DFT results

* TaRh [P4/mmm]: r2SCAN volume 15.6 Å³ per atom
* Cr2GaN [P63/mmc]: r2SCAN largest atomic moment 2.20 μB, magnetisation 0.00 T, size of the spin polarisation at Fermi level 0.00 %, lead of parallel spins over the best other order -158 meV per magnetic atom [experimental value: ordered moment 1.56 μB (for Cr, 6 K, neutron powder diffraction)]
* Ag2PdAl [Pmma]: r2SCAN volume 15.8 Å³ per atom
* BiC3Pd5 [P-3]: r2SCAN density 9.97 g/cm³, energy above competing phases 77 meV/atom, cohesive energy 5.12 eV/atom, states at Fermi level 0.33 per eV per atom
* Cs4(CN)Br3 [R3m]: r2SCAN volume 35.8 Å³ per atom
* C3Fe2GaTi2 [P63/mmc]: r2SCAN energy of formation -0.43 eV per atom
* Cs4Pt(N3)2 [I-42d]: r2SCAN+rVV10 density 4.63 g/cm³, energy above competing phases 100 meV/atom, cohesive energy 3.65 eV/atom
* In2GeO2 [Immm]: r2SCAN net moment 0.00 μB per atom
* Ga2S2Th3 [R-3m]: HSE06 calculated band gap 0.00 eV
* AlCa2CoO5 [P21/c]: r2SCAN+U volume 11.8 Å³ per atom
* GeSi3Ti2 [C2221], (130) surface plane: r2SCAN surface energy 1.70 J/m²
* CoO6Rh3 [C2/m]: r2SCAN+U energy of formation -0.94 eV per atom